Computed values

1. Zr<sub>3</sub>AlC [Pm-3m, cubic], biaxially strained by +1% in the (001) plane: PET-OMat-S (machine-learned potential) atomic volume 19 A^3/atom
2. MgVO3 [Cmcm]: WC atomic volume 14 A^3/atom; vs experimental value: MgVO3 (Cmmm): volume 13.88 Å³/atom (diffraction)
3. NbNi [P4/mmm, tetragonal]: DFT (LDA) atomic volume 13 A^3/atom
4. A-type yttrium oxide: LDA+SOC atomic volume 13 A^3/atom; vs experimental value: Y2O3 (Ia-3): volume 14.87 Å³/atom (diffraction)
5. SnS<sub>2</sub> (tin disulfide) [R-3m, rhombohedral], biaxially strained by +0.5% in the (10-10) plane: r²SCAN+D3(BJ) atomic volume 23 A^3/atom
6. Li4CuBr5 [R3m], +1% uniaxial strain along [11-20]: DFT-PBEsol atomic volume 24 A^3/atom
7. Pb<sub>2</sub>ZrTiO<sub>6</sub> (PZT 50/50) [P4/mmm, tetragonal]: DFT (r2SCAN) atomic volume 13 A^3/atom
8. Ca<sub>3</sub>GeO [Imma, orthorhombic], under uniaxial strain of +1.5% in the [010] direction: DFT (r2SCAN) atomic volume 21 A^3/atom; vs experimental value: unstrained Ca3GeO (Pm-3m): volume 21.14 Å³/atom (diffraction)
9. Cs<sub>2</sub>NaLi<sub>2</sub>Br<sub>5</sub> [P1, triclinic], ordered Cm structure: DFT-PBEsol atomic volume 33 A^3/atom
10. SiSe<sub>2</sub> (silicon diselenide) [P-3m1, trigonal]: r²SCAN+D3(BJ) atomic volume 21 A^3/atom; vs experimental value: SiSe2 (Ibam): volume 28.25 Å³/atom (diffraction)
11. Cu<sub>2</sub>InBSe<sub>4</sub> [C2, monoclinic]: PET-OMat-S (machine-learned potential) atomic volume 21 A^3/atom
12. ZnAs<sub>2</sub>F<sub>12</sub> [P-1, triclinic]: rev-vdW-DF2 atomic volume 13 A^3/atom